First-principles data

Q: What does derived from DFT (r2SCAN) give for In₂SnTe (space group I4̄2d)?
A: The starting DFT (r2SCAN) gap for G0W0 is 0.13 eV.

Task: estimate the r2SCAN meta-GGA result for AlFe₂Ni₅ (space group I4/mmm).
Answer: maximum magnetic moment on an individual atom 2.96 μ_B, Js 1.05 T, abs((N_↑ − N_↓)/(N_↑ + N_↓)) at EF 38 % and energetic preference for ferromagnetism over the lowest-lying alternative ordering 11 meV per magnetic atom

Task: estimate the r2SCAN+U result for Mn7F16 (space group R-3).
Answer: maximum magnetic moment on an individual atom 4.16 μ_B, Js 0.00 T and energetic preference for ferromagnetism over the lowest-lying alternative ordering -3 meV per magnetic atom

Task: estimate the r2SCAN meta-GGA result for AsRhTi(013) (space group Pnma).
Answer: surface formation energy 1.72 J m⁻²

Q: What does HSE06 hybrid DFT give for CaF₆Sn (space group R3̄)?
A: The theoretical energy gap is 8.12 eV.

Task: estimate the r2SCAN+DMFT at 600 K with a fixed double counting result for Mo₃Si₄ (space group I4/mmm).
Answer: DMFT magnetic-ion character of the band-edge states (lesser of the two edge values, 0 if there is no gap or a broad band defines it) 0.00 %

Q: What does r2SCAN meta-GGA give for Al₅Co₄Si (space group C2/m)?
A: The formation energy per atom is -0.38 eV atom⁻¹.

Task: estimate the r2SCAN+rVV10 result for CaMnSe₂ (space group P3m1).
Answer: formation energy per atom -1.50 eV atom⁻¹

Q: What does r2SCAN+U give for CuO₆V₂ (space group P1̄) (remark: the magnetic order is undecided)?
A: The maximum magnetic moment on an individual atom is 0.65 μ_B, the Js is 0.00 T and the energetic preference for ferromagnetism over the lowest-lying alternative ordering is 0.0 meV per magnetic atom.
In the lab, CuO6V2 (P-1) shows an ordered moment of 0.72 μB (triclinic, for Cu, 0 K, powder neutron diffraction with NMR extrapolation).

Q: What does r2SCAN+rVV10 give for Cl₆Rb₂Tc (space group Fm3̄m)?
A: The formation energy per atom is -1.75 eV atom⁻¹.

Task: estimate the AFQMC on cohesion (against r2SCAN) result for AlSiCN (space group Pca21).
Answer: auxiliary-field quantum Monte Carlo correction to the cohesive energy 0.04 eV atom⁻¹

Q: What does r2SCAN meta-GGA give for GaPtTi₆(211) (space group Pm3̄)?
A: The surface formation energy is 2.04 J m⁻².